Computed values

| compound | case | observed | method | result |
|---|---|---|---|---|
| α-CaSiN₂ | at the r2SCAN geometry | optical gap 4.5 eV (at an unstated temperature, by diffuse reflectance) | DFT-HSE06 | calculated electronic band gap 4.8 eV |
| cubic NaClO₃ | - | static permittivity 5.85 (cubic, unclamped) | revPBE | low-frequency dielectric constant 7 |
| cervantite (SbO₂) | - | formation enthalpy -907.5 kJ/mol for Sb2O4 (cervantite, 298.15 K) | HSEsol | E_form -1.4 eV atom⁻¹ |
| Heusler Ru₂HfSn | - | - | HSE06, corrected for spin-orbit coupling | calculated electronic band gap 0.3 eV |